First-principles data

* AgAsO2 in C2, +1.5% uniaxial strain along [001]: PBEsol (remark: without LO-TO splitting) highest zone-center phonon frequency 734 cm-1
* triclinic Ge2 O4 S2 Ti1 in P1: SevenNet-l3i5 (machine-learned potential) (remark: without LO-TO splitting) highest zone-center phonon frequency 838 cm-1
* monoclinic Al1 Ga2 In3 P6 in C2, lattice parameters set to In3Ga2AlAs6 values: PET-OMat-S (machine-learned potential) (remark: without LO-TO splitting) highest zone-center phonon frequency 328 cm-1
* tetragonal Cd4 Mg1 Se5 in I-4m2: PBEsol (remark: without LO-TO splitting) highest zone-center phonon frequency 295 cm-1
* rhombohedral H4 In1 Na1 in R-3m: PET-MAD-S 1.6 (machine-learned potential) (remark: without LO-TO splitting) highest zone-center phonon frequency 1385 cm-1
* AgPdGa6 in P4/mmm: MACE-MPA-0 (machine-learned potential) (remark: without LO-TO splitting) highest zone-center phonon frequency 235 cm-1
* K2NiF4-type Sr2TiO4: PET-MAD-S 1.6+D3(BJ) (machine-learned potential) (remark: without LO-TO splitting) highest zone-center phonon frequency 571 cm-1; vs measured: highest zone-centre phonon 578 cm⁻¹ (powder, Raman)
* orthorhombic Hf2 Mo1 Ru3 Si3 in Amm2: PET-OMAD-S (machine-learned potential) (remark: without LO-TO splitting) highest zone-center phonon frequency 433 cm-1